First-principles data

When W2Mo [Fmmm] is calculated with PET-OMAD-S (machine-learned potential), the volume is 15.6 Å³ per atom.

We ran PBE0 on 2H-WSe2 [P63/mmc] (+2% uniaxial strain along [11-20]) and found that its calculated smallest direct gap is 2.605 eV. When unstrained WSe2 (P63/mmc) is measured, the smallest direct gap is 1.69 eV (0 K, reflectance of the A exciton).

We ran GGA-PBE on Hf3Mo2CrN6 [P3m1] (remark: not the ground state) and found that its density of states within about 0.4 eV of the Fermi level is 0.410 states/eV per atom, its spin polarisation near the Fermi level is 5.05 % and its largest spin moment on one atom is 1.990 μB.

When ordered ZnS0.5Se0.5 [P3m1] (-1.2% isotropic strain within the (0001) plane) is calculated with Stillinger-Weber (force field), the energy relative to the unstrained cell is 2.647 meV/atom and the mean in-plane stress, positive in tension is -1.697 GPa.

We ran PET-OMAD-S+D3(BJ) (machine-learned potential) on GeO2 [Pccn] (biaxially strained by +4.5% in the (001) plane, cell otherwise fixed) and found that its energy relative to the unstrained cell is 36.18 meV/atom and its mean in-plane stress, positive in tension is 7.825 GPa.

We ran PBE0@PBE on Ge2BiSb3Te8 [Pm] (-2% isotropic strain within the (001) plane) (remark: doubtful: the step to a band edge, which was taken from another method's bands, may not hold here) and found that its calculated smallest direct gap is 0.967 eV.

We ran GGA-PBEsol on a 2D sheet of MgO and found that its ionization energy is 5.01 eV.

When Ti2CO [R-3m] is calculated with MACE-MPA-0 (machine-learned potential), the shear modulus (Hill average) is 117.7 GPa, the Young's modulus (Hill average) is 298.1 GPa, the elastic constant C11 is 391.2 GPa, the elastic constant C12 is 128.8 GPa, the elastic constant C13 is 124.2 GPa and the elastic constant C33 is 377.7 GPa.

We ran r2SCAN+rVV10 on Ti3WIrCu5 [Amm2] (under an applied pressure of 2 GPa) and found that its calculated band gap is 0.00 eV.

When beta-Ti3Au [Pm-3n] (+1.6% isotropic strain within the (001) plane) is calculated with GGA-PBEsol, the volume is 16.3 Å³ per atom. In the lab, unstrained Ti3Au (Pm-3n) shows a volume of 16.54 Å³/atom (diffraction).

We ran GGA-PBE on cubic ZrH2 and found that its volume is 9.3 Å³ per atom. In experiments on ZrH2 (I4/mmm), the volume is 9.25 Å³/atom (diffraction).

We ran CHGNet 0.3.0 (machine-learned potential) on TiN [P63/mmc] (-2% uniaxial strain parallel to [11-20]) and found that its energy relative to the unstrained cell is 2.484 meV/atom and its uniaxial stress, positive in tension is -4.641 GPa.

When SrZrO3 [R3m] (with the lattice vectors of SrTiO3) is calculated with HSE, the calculated band gap is 5.36 eV.

We ran SevenNet-0 (machine-learned potential) on CdZnNI [R3m] and found that its volume is 21.2 Å³ per atom.

We ran MACE-MPA-0 (machine-learned potential) on Mn3AlC [Pm-3m] (under an applied pressure of 10 GPa) and found that its volume is 10.7 Å³ per atom.

When ordered Sn0.5Ge0.5O2 [P-421m] is calculated with GGA-PBEsol, the formation energy is -1.71 eV per atom.

We ran PBE+U on NaFeTaO4 [P4322] and found that its lattice constant a is 6.484 Å and its lattice constant c is 8.475 Å.

When ScCu2InO4 [P-3m1] is calculated with PBE0, the calculated smallest direct gap is 3.639 eV.

We ran GGA-PBEsol on cubic AlP ([110]–[001] shear strain: +2.25%) and found that its mean distance to the nearest neighbour is 2.362 Å, its shortest distance from P to its first shell of neighbours is 2.362 Å and its longest distance from P to its first shell of neighbours is 2.381 Å.

When ordered PdTe0.5Se1.5 [P21] (-1.5% isotropic strain within the (010) plane) is calculated with GGA-PBE, the density of states within about 0.4 eV of the Fermi level is 0.558 states/eV per atom.

When alpha-quartz SiO2 [P3221] is calculated with LDA, the energy relative to the C2221 structure is -12.04 meV/atom.

When Pb3SO6 [Cmcm] is calculated with rev-vdW-DF2, the lattice constant a is 10.33 Å, the lattice constant b is 11.79 Å, the lattice constant c is 5.943 Å, the density is 6.877 g/cm³ and the mean distance to the nearest neighbour is 1.893 Å. In experiments on Pb3SO6 (β, monoclinic, P21/m), the density is 7.6 g/cm³.

When Ag2Ta4O11 [R-3c] is calculated with HSE, the calculated band gap is 4.11 eV. Measurements on it find a band gap of 3.9 eV (powder).

We ran rVV10 on RuBN2 [P-6m2] and found that its formation energy is 0.62 eV per atom.